According to LDA, tetragonal TiMn (space group P4/nmm, tetragonal) has a density of states within about 0.2 eV of the Fermi level of 1.300 states/eV per atom and a mean Fermi velocity of 2.312 10⁵ m/s.
At the HSE06 level, tetragonal Ca₂NiAu₃Ga₄ (space group P4̄m2, tetragonal) shows a density of states within about 0.2 eV of the Fermi level of 0.357 states/eV per atom.
According to WC, rhombohedral Sc₂SbS (space group R3̄m, rhombohedral) has a density of states within about 0.2 eV of the Fermi level of 0.490 states/eV per atom and a mean Fermi velocity of 4.535 10⁵ m/s.
At the PBEsol level, orthorhombic Ta₂W₃Sn (space group Cmmm, orthorhombic) shows a density of states within about 0.2 eV of the Fermi level of 0.587 states/eV per atom.
According to HSE06, CsCl-type iron monoaluminide (ε_biax = +0.8% in the (111) plane) has a density of states within about 0.2 eV of the Fermi level of 0.343 states/eV per atom, a spin polarisation near the Fermi level of -44.50 % and a largest spin moment on one atom of 2.529 μB. In experiments on unstrained FeAl (Pm-3m), the ordered moment is 0 μB (for Fe).
At the WC level, hexagonal Sc₂TiO (space group P6₃/mmc, hexagonal) ((0001)-plane biaxial strain: +2%, cell clamped out of plane) shows a density of states within about 0.2 eV of the Fermi level of 0.921 states/eV per atom.
According to PBEsol, tetragonal CeAsSb (space group P4/nmm, tetragonal) (remark: doubtful) has a density of states within about 0.2 eV of the Fermi level of 0.808 states/eV per atom.
At the PBEsol level, stannite Cu₂CoGeSe₄ (remark: not the ground state) shows a density of states within about 0.2 eV of the Fermi level of 0.554 states/eV per atom, a spin polarisation near the Fermi level of -42.03 % and a largest spin moment on one atom of 1.757 μB.
At the SCAN+rVV10 level, orthorhombic Ta₃Mn₂Ni (space group Cmmm, orthorhombic) shows a density of states within about 0.2 eV of the Fermi level of 0.804 states/eV per atom.
At the r²SCAN level, Hf3Ti3Ge2Si (space group P-62m) shows a density of states within about 0.2 eV of the Fermi level of 0.466 states/eV per atom.
At the PBEsol level, tetragonal AuCu₂Li (space group I4̄m2, tetragonal) shows a density of states within about 0.2 eV of the Fermi level of 0.262 states/eV per atom and a mean Fermi velocity of 9.773 10⁵ m/s.
At the HSE06 level, trigonal Sc₂Te (space group P3̄m1, trigonal) shows a density of states within about 0.2 eV of the Fermi level of 0.712 states/eV per atom.
According to r2SCAN+rVV10, CoRh (space group Pnma) has a density of states within about 0.2 eV of the Fermi level of 0.749 states/eV per atom, a spin polarisation near the Fermi level of -56.38 % and a largest spin moment on one atom of 2.133 μB.
According to PBEsol, cubic WCo (space group Pm3̄m, cubic) (remark: not the ground state) has a density of states within about 0.2 eV of the Fermi level of 1.828 states/eV per atom, a mean Fermi velocity of 2.820 10⁵ m/s, a spin polarisation near the Fermi level of -39.23 %, an elastic constant C11 of 125.2 GPa, an elastic constant C12 of 355.6 GPa and an elastic constant C44 of 105.5 GPa.
At the LDA level, monoclinic HfWSe₄ (space group P2/m, monoclinic) shows a density of states within about 0.2 eV of the Fermi level of 0.538 states/eV per atom.
According to PBEsol+SOC, tetragonal ZrIrGa₅ (space group P4/mmm, tetragonal) (ε_biax = +2% in the (001) plane) has a density of states within about 0.2 eV of the Fermi level of 0.426 states/eV per atom.